Rb3TbF6 in R3; r²SCAN, for one domain at 0 K; magnitude of d_33 along [001] 44.1 pC/N
ThMoB4 in Cmmm; r2SCAN; density 9.02 g/cm³; signed distance to the hull of all other phases (positive above) -18 meV/atom; E_coh per atom 6.66 eV/atom; D(E_F) 0.33 per eV per atom [lab value: density 9.05 g/cm³ (X-ray density, X-ray diffraction)]
SrAcSn2O6 in Imm2; PBE; mean atomic volume 15 Å3/atom
Cd(IO3)2 (cadmium iodate) in P212121; r²SCAN+D4; mean atomic volume 16 Å3/atom [lab value: volume 15.86 Å³/atom (diffraction)]
WMo2S6 in Cm; r²SCAN+D4, averaged at 300 K; average effective mass of holes 0.81 m_0
LiMgHgCd in F-43m; r2SCAN; signed distance to the hull of all other phases (positive above) 56 meV/atom; D(E_F) 0.23 per eV per atom
KCuO in Cmcm; rev-vdW-DF2; mean atomic volume 21 Å3/atom [lab value: KCuO (I-4m2): volume 19.82 Å³/atom (diffraction)]
NiSbSe in P213; r²SCAN, from the optical spectrum; free-carrier plasma frequency ω_p 2.93 eV